wurtzite InP
functional: hybrid DFT (HSE06)
calculated energy band gap: 1.45 eV
experiment: InP (P63mc): band gap 1.42 eV (nanostructure, 300 K, photoluminescence)

Sb₂Se₃ (space group P2₁/m, #11)
functional: PET-OMAD-S (machine-learned potential)
incompressibility: 27 GPa
experiment: Sb2Se3 (Pnma): bulk modulus 30 GPa (powder, pressure-volume equation of state)

SrSnZnSb₂ (space group Cmc2₁, #36)
functional: DFT (PBEsol)
calculated energy band gap: 0.00 eV

WVTe₄ (space group P6̄m2, #187)
functional: rVV10
Voigt–Reuss–Hill shear modulus: 23.41 GPa
E_VRH: 58.00 GPa
elastic tensor component C11: 104.3 GPa
elastic tensor component C12: 29.71 GPa
elastic tensor component C13: 14.10 GPa
elastic tensor component C33: 43.83 GPa

KFe2IO6 (space group R3)
functional: HISS
calculated Eg^dir: 4.545 eV
maximum atom-resolved spin moment: 4.121 Bohr magnetons

ScInBiO₂ (space group I4mm, #107)
functional: vdW-DF
average DOS within approximately ±0.2 eV of the Fermi level: 0.227 states/eV per atom

rhombohedral Al₄C₃, +1.5% equibiaxial strain in (112̄0)
functional: DFT (PBEsol)
volume: 11.7 Å3/atom
experiment: unstrained Al4C3 (R-3m): volume 11.42 Å³/atom (diffraction)

SrAg₂PbGe (space group C2, #5)
functional: DFT (PBEsol)
volume: 23.6 Å3/atom

Cu₂SnSiAs₄ (space group I4̄2m, #121)
functional: DFT (PBEsol)
E_f: 0.02 eV/atom

AuAlSe₂ (space group R3̄m, #166)
functional: TASK
CBM effective mass: 0.20 m0

Ga₃BNSb₃ (space group Amm2, #38), with the lattice vectors of Ga₃BNAs₃
functional: DFT (PBEsol)
average DOS within approximately ±0.2 eV of the Fermi level: 0.161 states/eV per atom

CsInCdBr₆ (space group P312, #149)
functional: mBEEF
CBM effective mass: 0.71 m0

LaPtSi (space group I4₁md, #109), -1.5% equibiaxial strain in (001)
functional: r²SCAN+SOC
average DOS within approximately ±0.2 eV of the Fermi level: 0.554 states/eV per atom
average in-plane stress (tensile positive): -2.492 GPa

GaAl3N4 (space group P-43m), -0.75% biaxial strain in the (111) plane
functional: PBEsol on HSE06 bands + spin-orbit coupling
mean mobility of electrons over crystal directions at 300 K: 471.2 cm2/V·s
mean electron mobility in the plane of strain at 300 K: 462.5 cm2/V·s
cross-plane electron mobility (normal to the strained plane, 300 K): 488.6 cm2/V·s
average hole mobility in the strained plane at 300 K: 46.73 cm2/V·s
experiment: Al0.75Ga0.25N (alloy, P63mc): electron mobility 26 cm²/(V s) (film, 5.6e+18 carriers per cm³, n-type, Si-doped)

AlPS4 (space group I-4), +1.5% biaxial strain in the (001) plane
functional: OFR2
volume: 22.3 Å3/atom
experiment: unstrained AlPS4 (P222): volume 23.99 Å³/atom (diffraction)

Sr₃GaO (space group Pm3̄m, #221)
functional: MACE-MPA-0 (machine-learned potential)
volume: 27.1 Å3/atom

SrBeSbH (space group P3m1, #156), [0001] axis strained uniaxially by +1.5%
functional: DD-PBE0
calculated Eg^dir: 2.735 eV

SrPtCu₄ (space group P6̄m2, #187)
functional: SCAN
average DOS within approximately ±0.2 eV of the Fermi level: 0.265 states/eV per atom

NiSn₂ (space group I4/mcm, #140)
functional: DFT (r2SCAN)
average DOS within approximately ±0.4 eV of the Fermi level: 0.435 states/eV per atom
largest normal-mode wavenumber at the simulation cell's Brillouin-zone center: 179.7 1/cm

Mg₆NiPtPd₄ (space group I4/mmm, #139), [001] axis strained uniaxially by -0.8%
functional: rMS-RPBEl
average DOS within approximately ±0.4 eV of the Fermi level: 0.305 states/eV per atom

Sn₄SSe₃ (space group Pmmm, #47)
functional: SevenNet-0 (machine-learned potential)
remark: without LO-TO splitting
ω_max(Γ): 177 1/cm

Zr₂CoSi₂ (space group Immm, #71)
functional: DFT (PBEsol)
lowest q = 0 optical phonon frequency ν_opt (minus sign if imaginary): 156.2 1/cm

Pb₃As₄ (space group P4̄3m, #215)
functional: rev-vdW-DF2
lowest q = 0 optical phonon frequency ν_opt (minus sign if imaginary): 40.52 1/cm

AuRhS2 (space group R-3m)
functional: hybrid DFT (HSE06)
calculated energy band gap: 1.62 eV